Benchmark for KHg2 (Imma)

Band gap: expt.: 0 eV (a metal, no gap) | calculated: BLYP 0.00 eV; revPBE 0.00 eV; DFT-PBE 0.00 eV; r²SCAN+SOC 0.00 eV; r²SCAN+D3(BJ) 0.00 eV; DFT (r2SCAN) 0.00 eV; DFT-PBEsol 0.00 eV; DFT (LDA) 0.00 eV
Density: expt.: 7.95 g/cm³ (α, KHg2 type, orthorhombic) | calculated: DFT (r2SCAN) 7.68 g/cm³; DFT-PBE 7.075 g/cm³; DFT-PBEsol 8.13 g/cm³
Volume: expt.: 30.55 Å³/atom (diffraction) | calculated: PET-MAD-S 1.6 (machine-learned potential) 31.68 Å³/atom; DFT-PBEsol 30.04 Å³/atom; PET-OMAD-S (machine-learned potential) 29.98 Å³/atom; DFT (r2SCAN) 31.73 Å³/atom; MACE-MPA-0 (machine-learned potential) 34.47 Å³/atom; SevenNet-0 (machine-learned potential) 34.41 Å³/atom; DFT-PBE 34.44 Å³/atom
Superconducting temperature: expt.: 1.2 K | calculated: isotropic Eliashberg theory in PBEsol 1.7 K; anisotropic Eliashberg theory in PBEsol 2.2 K
Formation energy: expt.: -20 kcal/mol, or -0.289 eV/atom (formation enthalpy, 298 K); -18.5 kcal/mol, or -0.267 eV/atom (formation enthalpy, orthorhombic, 298 K) | calculated: revPBE -0.289 eV/atom; PET-OMAD-S (machine-learned potential) -0.27 eV/atom; DFT-PBE -0.283 eV/atom; DFT (r2SCAN) -0.3 eV/atom; DFT-PBEsol -0.266 eV/atom; SevenNet-0 (machine-learned potential) -0.295 eV/atom; PET-MAD-S 1.6 (machine-learned potential) -0.295 eV/atom; MACE-MPA-0 (machine-learned potential) -0.282 eV/atom